DFT results

At the r2SCAN+U level, BaFe2O4 in Ama2, #40 shows a theoretical minimum direct band gap of 3.60 eV.
At the G0W0 from r2SCAN level, SrSm2Se4 in I-42d, #122 (remark: 4f levels left out) shows a lowest direct r2SCAN+G0W0 bandgap of 3.06 eV and a difference between the direct and fundamental band gaps (G0W0 from r2SCAN) of 0.00 eV.
According to r2SCAN, DyAsS in Pnma, #62 has a V/N of 20.7 A^3/atom.
At the r2SCAN level, Ca2Pt2Hg in Immm, #71 shows a rigidity modulus of 29 GPa and an elastic modulus of 78 GPa.
At the r2SCAN level, Fe2Ni3Pt3 in R-3m, #166 shows a maximum local magnetic moment of 3.40 μB, a μ_0M_s of 1.13 T, a magnitude of the spin polarization at the Fermi level of 49 % and an energy of the lowest non-ferromagnetic order relative to the ferromagnetic state of 32 meV per magnetic atom.
At the r2SCAN+U level, KLiWCl6 in Pmmm, #47 shows a formation energy per atom of -1.41 eV/atom.
At the r2SCAN level, CaHfO3 in Imma, #74 shows a net magnetic moment μ of 0.00 μB per atom.
At the r2SCAN+rVV10 level, Rb2Ti2O5 in C2/m, #12 shows a rigidity modulus of 35 GPa and an elastic modulus of 91 GPa.
According to r2SCAN, Ra3Dy4O9 in R32, #155 has a density of 8.73 g/cm³ and an E_compound − E_competing phases of -22 meV per atom.
According to r2SCAN+rVV10, Cs4PdPb4Te in C2/m has a density of 6.30 g/cm³, an E_compound − E_competing phases of 11 meV per atom, a crystal binding energy relative to isolated atoms of 2.86 eV/atom and a DOS at the Fermi level of 0.17 per eV per atom.
According to r2SCAN+rVV10, Be2C in Fm-3m has a min. optical phonon freq. (Γ point) of 646 cm-1 and a maximum zone-center phonon frequency with LO-TO splitting of 958 cm-1.
At the r2SCAN+rVV10 level, RbAlSi in C2/m, #12 shows a net magnetic moment μ of 0.00 μB per atom.
According to r2SCAN+rVV10, K2NiO2 in Cmmm (no spin) has a V/N of 14.6 A^3/atom. As measured, K2NiO2 (I4/mmm) has a volume of 20.06 Å³/atom (diffraction).
According to r2SCAN+rVV10, CaHf3O6F2 in P2/c, #13 has a theoretical band gap of 4.62 eV.
At the r2SCAN+D4 level, Sb2OS2 in Pnma, #62 shows a density of 4.59 g/cm³ and an E_compound − E_competing phases of 65 meV per atom. As measured, Sb2OS2 (kermesite, P-1) has a density of 4.68 g/cm³.
According to r2SCAN+rVV10, NaPbF3 in Cmcm, #63 has a V/N of 14.6 A^3/atom.
According to HSEsol, KCu2NbS4 in Ama2 has a formation energy per atom of -0.97 eV/atom.
According to r2SCAN, LaMgPTe in P63mc has a density of 4.42 g/cm³, an E_compound − E_competing phases of 92 meV per atom and a crystal binding energy relative to isolated atoms of 4.17 eV/atom.
At the r2SCAN+D4 level, (H3O)Cl3 in Cm shows a V/N of 16.6 A^3/atom.
At the PBE level, Mo2Re2C3 in P63/mmc, #194 shows a net magnetic moment μ of 0.00 μB per atom.
According to PBEsol+DMFT at 600 K with a fixed double counting, paramagnetic, LiTi4MnBi2 in I4/mcm (double counting: fixed, kelvin: 600) has an Eg (DMFT, paramagnetic) of 0.0 eV, a DFT+DMFT mass enhancement factor of 1.5, a linear specific-heat coefficient γ (DMFT, per f.u.) of 30.4 mJ/(mol K²), a DMFT long-time local moment along one axis in the paramagnetic state, maximum over sites of 0.7 μB and a largest DMFT instantaneous local moment m_inst along the spin quantisation axis of 2.14 μB.
According to HSE06, NaTiSi2O6 in C2/c has a theoretical minimum direct band gap of 2.81 eV.
According to PBEsol+U+V, CoSiO3 in R-3, #148 has a fraction of d character at the top of the valence band in PBEsol+U+V of 13 %, a mean Hubbard parameter U from linear-response calculations of 7.36 eV and a metal–ligand Hubbard ⟨V⟩ (LR) of 0.75 eV.
According to r2SCAN+U, La3CoO6 in Cmc21, #36 has a density of 6.00 g/cm³ and an E_compound − E_competing phases of 9 meV per atom.
At the r2SCAN level, NaEu2SbO6 in R3 shows a net magnetic moment μ of 1.20 μB per atom.
At the PBE level, TbN in Fm-3m shows a formation energy per atom of -1.63 eV/atom. As measured, it has a formation enthalpy of -332 kJ/mol (rock salt).
According to r2SCAN, MnCoGa in P3m1, #156 has a maximum local magnetic moment of 3.29 μB, a μ_0M_s of 0.33 T, a magnitude of the spin polarization at the Fermi level of 62 % and an energy of the lowest non-ferromagnetic order relative to the ferromagnetic state of -17 meV per magnetic atom.
According to r2SCAN+U+rVV10, Fe2OCl4·4H2O in P-42m has a net magnetic moment μ of 0.00 μB per atom.
According to r2SCAN+D4, LuTeF7 in P-1, #2 has a net magnetic moment μ of 0.00 μB per atom.
According to r2SCAN with spin-orbit coupling, BaB4O7 in C2, #5 has a VB-edge spin splitting Δv from r2SCAN of 13 meV, a r2SCAN-calculated Rashba SOC parameter α of the VB edge of 0.08 eV Å, a fraction of the valence-band-edge spin texture along a single axis (r2SCAN) of 87 %, an overall proportion of VBM spin polarization along one axis from r2SCAN of 84 % and a r²SCAN spin-splitting energy ΔE at the CBM of 38 meV.
At the r2SCAN level, Ga4AlAs5 in I-4m2, #119 shows a density of 4.96 g/cm³, an E_compound − E_competing phases of 1 meV per atom and a crystal binding energy relative to isolated atoms of 3.42 eV/atom.
According to PBE force theorem, ScFe6Co6 in C2/m, #12 (transition: Curie) has a Curie-Weiss temperature ΘCW from force-theorem exchange parameters of 1870 K, a width of the magnon spectrum from force-theorem calculations of 939 meV and a spin-wave stiffness constant (magnetic force theorem) of 571 meV Å².